DFT results

When TaSiC2 in P3m1, No. 156 is calculated with PBEsol, the elastic modulus C13 is 118.0 GPa, the elastic modulus C33 is 391.6 GPa, the elastic modulus C44 is 68.68 GPa, the orientationally averaged unscreened plasma frequency is 3.866 eV, the Drude ħω_p (ab-plane component) is 3.766 eV and the Drude plasma energy ħω_p along the c axis is 4.058 eV.
We ran PBEsol on L10 PtZn in P4/mmm, No. 123 and found that its elastic modulus C13 is 174.1 GPa, its elastic modulus C33 is 241.8 GPa, its elastic modulus C44 is 90.48 GPa, its Voigt-Reuss-Hill Poisson ratio ν_VRH is 0.338, its polycrystalline longitudinal sound velocity is 4.431 km s⁻¹ and its polycrystalline shear wave velocity is 2.193 km s⁻¹.
We ran PBEsol on ordered Ge0.25Si0.75 in R3m, No. 160 and found that its elastic modulus C13 is 39.33 GPa, its elastic modulus C33 is 183.2 GPa, its elastic modulus C44 is 53.85 GPa, its Voigt-Reuss-Hill Poisson ratio ν_VRH is 0.222, its calculated Vickers hardness (empirical relation) is 9.016 GPa and its polycrystalline longitudinal sound velocity is 7.279 km s⁻¹.
When wurtzite ZnO in P63mc (at 4 GPa) is calculated with PBEsol, the elastic modulus C13 is 132.3 GPa, the elastic modulus C33 is 229.2 GPa, the elastic modulus C44 is 32.33 GPa, the Voigt-Reuss-Hill Poisson ratio ν_VRH is 0.398, the polycrystalline longitudinal sound velocity is 6.015 km s⁻¹ and the polycrystalline shear wave velocity is 2.475 km s⁻¹. As measured, ZnO (P63mc) at ambient pressure has a C33 of 211 GPa. As measured, ZnO (hexagonal (6mm), P63mc) at ambient pressure has a C44 of 42.5 GPa (single crystal). As measured, ZnO (hexagonal, P63mc) at ambient pressure has a C13 of 106.1 GPa. As measured, ZnO (hexagonal, point group 6mm, P63mc) at ambient pressure has a longitudinal speed of sound of 6400 m/s (single crystal, extensional mode). As measured, ZnO (wurtzite, P63mc) at ambient pressure has a Poisson's ratio of 0.35 (single crystal, average computed from measured stiffnesses) and a transverse speed of sound of 2945 m/s.
We ran PBEsol on MgZn2Se3 in I-4m2 and found that its elastic modulus C13 is 49.07 GPa, its elastic modulus C33 is 79.17 GPa, its elastic modulus C44 is 30.25 GPa, its Voigt-Reuss-Hill Poisson ratio ν_VRH is 0.329, its polycrystalline longitudinal sound velocity is 4.396 km s⁻¹ and its polycrystalline shear wave velocity is 2.220 km s⁻¹.
We ran PBEsol on PtCd in P4/mmm, No. 123 and found that its elastic modulus C13 is 149.5 GPa, its elastic modulus C33 is 219.1 GPa, its elastic modulus C44 is 76.14 GPa, its Voigt-Reuss-Hill Poisson ratio ν_VRH is 0.348, its polycrystalline longitudinal sound velocity is 4.014 km s⁻¹ and its polycrystalline shear wave velocity is 1.937 km s⁻¹.
When HfMoN2 in P-6m2 is calculated with r²SCAN, the elastic modulus C13 is 221.8 GPa, the elastic modulus C33 is 451.9 GPa, the elastic modulus C44 is 136.0 GPa, the orientationally averaged unscreened plasma frequency is 3.594 eV, the Drude ħω_p (ab-plane component) is 3.817 eV and the Drude plasma energy ħω_p along the c axis is 3.100 eV.
When ordered GeS0.5Te0.5 in R3m, No. 160 (biaxially strained by -0.75% in the (0001) plane) is calculated with rev-vdW-DF2, the elastic modulus C13 is 25.44 GPa, the elastic modulus C33 is 41.74 GPa, the elastic modulus C44 is 38.10 GPa, the strain energy per atom is 0.823 meV atom⁻¹, the average in-plane stress (σxx + σyy)/2 (tensile > 0) is -0.750 GPa and the Voigt-Reuss-Hill Poisson ratio ν_VRH is 0.226.
When WZ AlAs is calculated with PBEsol, the elastic modulus C13 is 36.43 GPa, the elastic modulus C33 is 146.8 GPa, the elastic modulus C44 is 30.99 GPa, the Voigt-Reuss-Hill Poisson ratio ν_VRH is 0.276, the calculated Vickers hardness (empirical relation) is 5.736 GPa and the polycrystalline longitudinal sound velocity is 5.770 km s⁻¹. In experiments on AlAs (F-43m), the Poisson's ratio is 0.27, the Knoop hardness is 490 kgf/mm² and the longitudinal speed of sound is 5.7 km/s (approximate, derived from GaAs/AlAs superlattice line frequencies with elastic model, along growth axis, Raman folded acoustic phonons).
When Tl in P6_3/mmc, No. 194 is calculated with PBEsol, the elastic modulus C13 is 30.63 GPa, the elastic modulus C33 is 62.62 GPa, the elastic modulus C44 is 9.79 GPa and the Voigt-Reuss-Hill Poisson ratio ν_VRH is 0.419. Experiment gives it a C13 of 29 GPa (hexagonal, single crystal, 298 K, adiabatic), a C33 of 52.8 GPa (single crystal, 300 K, ultrasonic pulse-echo), a C44 of 7.27 GPa (alpha, hcp, single crystal, 295 K, adiabatic) and a Poisson's ratio of 0.45 (α-Tl, hcp).
We ran PBEsol on BeCdSSe in P3m1, No. 156 (biaxially strained by -0.75% in the (0001) plane) and found that its elastic modulus C13 is 43.57 GPa, its elastic modulus C33 is 165.5 GPa, its elastic modulus C44 is 23.40 GPa, its strain energy per atom is 0.740 meV atom⁻¹, its average in-plane stress (σxx + σyy)/2 (tensile > 0) is -0.797 GPa and its Voigt-Reuss-Hill Poisson ratio ν_VRH is 0.322.
When NbGa3 in I4/mmm is calculated with PBEsol, the elastic modulus C13 is 58.15 GPa, the elastic modulus C33 is 275.9 GPa, the elastic modulus C44 is 88.12 GPa, the Voigt-Reuss-Hill Poisson ratio ν_VRH is 0.214, the polycrystalline longitudinal sound velocity is 5.753 km s⁻¹ and the polycrystalline shear wave velocity is 3.470 km s⁻¹.
When HfZrCAs in P3m1 is calculated with PBEsol, the elastic modulus C13 is 141.2 GPa, the elastic modulus C33 is 227.2 GPa, the elastic modulus C44 is 45.34 GPa, the orientationally averaged unscreened plasma frequency is 3.587 eV, the Drude ħω_p (ab-plane component) is 3.999 eV and the Drude plasma energy ħω_p along the c axis is 2.574 eV.
When TiTaRu2 in P4/mmm, No. 123 is calculated with PBEsol, the elastic modulus C13 is 227.7 GPa, the elastic modulus C33 is 316.0 GPa, the elastic modulus C44 is 94.40 GPa, the Voigt-Reuss-Hill Poisson ratio ν_VRH is 0.358, the polycrystalline longitudinal sound velocity is 5.433 km s⁻¹ and the polycrystalline shear wave velocity is 2.554 km s⁻¹.
When HfNbN2 in P-6m2, No. 187 is calculated with r²SCAN, the elastic modulus C13 is 148.8 GPa, the elastic modulus C33 is 609.9 GPa, the elastic modulus C44 is 141.9 GPa, the orientationally averaged unscreened plasma frequency is 4.283 eV, the Drude ħω_p (ab-plane component) is 3.583 eV and the Drude plasma energy ħω_p along the c axis is 5.417 eV.
When KSnP in P6_3mc, No. 186 is calculated with LDA, the elastic modulus C13 is 19.03 GPa, the elastic modulus C33 is 51.26 GPa, the elastic modulus C44 is 20.13 GPa, the Voigt-Reuss-Hill Poisson ratio ν_VRH is 0.240, the polycrystalline longitudinal sound velocity is 4.129 km s⁻¹ and the polycrystalline shear wave velocity is 2.414 km s⁻¹.
We ran PBE on RhNiAl2 in P4/mmm and found that its elastic modulus C13 is 148.9 GPa, its elastic modulus C33 is 227.3 GPa, its elastic modulus C44 is 112.2 GPa, its Voigt-Reuss-Hill Poisson ratio ν_VRH is 0.308, its polycrystalline longitudinal sound velocity is 6.328 km s⁻¹ and its polycrystalline shear wave velocity is 3.333 km s⁻¹.
When AgAl in P-6m2, No. 187 is calculated with PBEsol, the elastic modulus C13 is 77.33 GPa, the elastic modulus C33 is 197.6 GPa, the elastic modulus C44 is 34.07 GPa, the Voigt-Reuss-Hill Poisson ratio ν_VRH is 0.347, the polycrystalline longitudinal sound velocity is 4.726 km s⁻¹ and the polycrystalline shear wave velocity is 2.288 km s⁻¹.
We ran PBEsol on In2PAs in R-3m and found that its elastic modulus C13 is 62.62 GPa, its elastic modulus C33 is 106.3 GPa, its elastic modulus C44 is 46.21 GPa, its Voigt-Reuss-Hill Poisson ratio ν_VRH is 0.316, its polycrystalline longitudinal sound velocity is 4.315 km s⁻¹ and its polycrystalline shear wave velocity is 2.236 km s⁻¹.
When NiAs-type LaI is calculated with PBEsol, the elastic modulus C13 is 38.91 GPa, the elastic modulus C33 is 93.12 GPa, the elastic modulus C44 is 57.23 GPa, the Voigt-Reuss-Hill Poisson ratio ν_VRH is 0.220, the polycrystalline longitudinal sound velocity is 3.762 km s⁻¹ and the polycrystalline shear wave velocity is 2.253 km s⁻¹.
When hexagonal TaB2 (pressurized to 6 GPa) is calculated with PBEsol, the elastic modulus C13 is 230.7 GPa, the elastic modulus C33 is 520.0 GPa, the elastic modulus C44 is 244.5 GPa, the Voigt-Reuss-Hill Poisson ratio ν_VRH is 0.228, the polycrystalline longitudinal sound velocity is 7.172 km s⁻¹ and the polycrystalline shear wave velocity is 4.259 km s⁻¹.
When TiWRuIr in P4mm, No. 99 is calculated with PBEsol, the elastic modulus C13 is 221.9 GPa, the elastic modulus C33 is 303.9 GPa, the elastic modulus C44 is 93.00 GPa, the orientationally averaged unscreened plasma frequency is 4.416 eV, the Drude ħω_p (ab-plane component) is 5.020 eV and the Drude plasma energy ħω_p along the c axis is 2.849 eV.
We ran PBEsol on HfZrBSi in P4/mmm, No. 123 and found that its elastic modulus C13 is 39.57 GPa, its elastic modulus C33 is 350.3 GPa, its elastic modulus C44 is 41.27 GPa, its orientationally averaged unscreened plasma frequency is 5.446 eV, its Drude ħω_p (ab-plane component) is 5.441 eV and its (ρλ)_avg over directions is 11.62 10⁻¹⁶ Ω m².
When HfZrCN in P3m1 is calculated with r²SCAN, the elastic modulus C13 is 91.23 GPa, the elastic modulus C33 is 568.4 GPa, the elastic modulus C44 is 114.1 GPa, the orientationally averaged unscreened plasma frequency is 4.466 eV, the Drude ħω_p (ab-plane component) is 3.728 eV and the Drude plasma energy ħω_p along the c axis is 5.660 eV.
When CaMg2P2 in P-3m1, No. 164 is calculated with PBEsol, the elastic modulus C13 is 30.51 GPa, the elastic modulus C33 is 99.12 GPa, the elastic modulus C44 is 48.78 GPa, the Voigt-Reuss-Hill Poisson ratio ν_VRH is 0.209, the polycrystalline longitudinal sound velocity is 7.072 km s⁻¹ and the polycrystalline shear wave velocity is 4.289 km s⁻¹.
When RuNi in R-3m, No. 166 is calculated with PBEsol, the elastic modulus C13 is 155.2 GPa, the elastic modulus C33 is 510.8 GPa, the elastic modulus C44 is 138.6 GPa, the Voigt-Reuss-Hill Poisson ratio ν_VRH is 0.285, the polycrystalline longitudinal sound velocity is 6.569 km s⁻¹ and the polycrystalline shear wave velocity is 3.603 km s⁻¹.
When BaAlGe in P-6m2 is calculated with PBEsol, the elastic modulus C13 is 23.05 GPa, the elastic modulus C33 is 70.01 GPa, the elastic modulus C44 is 36.87 GPa, the orientationally averaged unscreened plasma frequency is 3.467 eV, the Drude ħω_p (ab-plane component) is 3.870 eV and the Drude plasma energy ħω_p along the c axis is 2.470 eV.
We ran PBEsol on T2-MgAl2C2 in P-3m1 and found that its elastic modulus C13 is 48.39 GPa, its elastic modulus C33 is 228.3 GPa, its elastic modulus C44 is 89.32 GPa, its Voigt-Reuss-Hill Poisson ratio ν_VRH is 0.221, its polycrystalline longitudinal sound velocity is 9.424 km s⁻¹ and its polycrystalline shear wave velocity is 5.642 km s⁻¹.
We ran PBEsol on HfMoCO in P3m1, No. 156 and found that its elastic modulus C13 is 142.6 GPa, its elastic modulus C33 is 558.5 GPa, its elastic modulus C44 is 109.0 GPa, its orientationally averaged unscreened plasma frequency is 2.469 eV, its Drude ħω_p (ab-plane component) is 2.954 eV and its Drude plasma energy ħω_p along the c axis is 0.917 eV.
We ran r²SCAN on ordered Ta0.5Nb0.5C in P4/mmm, No. 123 and found that its elastic modulus C13 is 113.2 GPa, its elastic modulus C33 is 762.5 GPa, its elastic modulus C44 is 197.8 GPa, its Voigt-Reuss-Hill Poisson ratio ν_VRH is 0.204, its polycrystalline longitudinal sound velocity is 7.627 km s⁻¹ and its polycrystalline shear wave velocity is 4.652 km s⁻¹.
We ran PBEsol on Sc2GaAlN4 in R3m and found that its elastic modulus C13 is 95.94 GPa, its elastic modulus C33 is 485.6 GPa, its elastic modulus C44 is 123.7 GPa, its Voigt-Reuss-Hill Poisson ratio ν_VRH is 0.238, its polycrystalline longitudinal sound velocity is 9.095 km s⁻¹ and its polycrystalline shear wave velocity is 5.332 km s⁻¹.
We ran LDA on GaB2N2P in I-4m2, No. 119 and found that its elastic modulus C13 is 143.9 GPa, its elastic modulus C33 is 434.5 GPa, its elastic modulus C44 is 207.0 GPa, its Voigt-Reuss-Hill Poisson ratio ν_VRH is 0.196, its calculated Vickers hardness (empirical relation) is 25.92 GPa and its polycrystalline longitudinal sound velocity is 10.11 km s⁻¹.